According to LDA, LaMnCuGe₂ (lanthanum manganese copper germanide) [I-4m2, No. 119] has a density of electronic states g(E) within roughly 0.2 eV on either side of the Fermi level of 0.489 states/eV per atom, a degree of spin polarisation around E_F of -31.57 % and a largest on-site spin moment of 3.690 μ_B.

According to HSE06@PBE, Sr₂ZnTeO₆ [C2/m, No. 12] (under biaxial strain of +1.5% in the (001) plane) has a calculated direct gap E_g,dir of 3.074 eV. When unstrained Sr2ZnTeO6 (C2/m) is measured, the band gap is 4.14 eV (powder, 298 K, diffuse reflectance).

At the HSE06@PBE level, orthorhombic SnSe [Pnma, No. 62] (remark: doubtful) shows a calculated E_gap of 1.05 eV. In the lab, it shows a band gap of 0.9 eV (approximate).

At the PBEsol level, Ba₂PCl [R-3m, No. 166] (under uniaxial strain of -1.6% in the [11-20] direction) shows a frequency of the lowest Γ-point optical mode (negative values denote imaginary frequencies) of 74.35 cm-1.

According to LDA (VWN), NbWS₃Se [P3m1, No. 156] (under biaxial strain of +2% in the (0001) plane) has a calculated E_gap of 0.00 eV.

According to rSCAN, KLaWO₄ (potassium lanthanum tungsten oxide) [I4mm, No. 107] has a density of electronic states g(E) within roughly 0.2 eV on either side of the Fermi level of 0.385 states/eV per atom.

At the PBE level, Pb₂SnHfO₆ (lead tin hafnium oxide) [P4/mmm, No. 123] shows a ρ_calc of 9.450 g/cc, a mean nearest-neighbor separation of 2.237 Å, a cell parameter a of 5.840 Å, a unit cell dimension c of 4.161 Å and a mean bond length between the Hf site and its 6 nearest neighbours of 2.074 Å.

At the PBE+U level, NaLiV₄O₁₀ (sodium lithium vanadium oxide) [Pm, No. 6] shows a net spin moment of 0.12 μ_B/atom.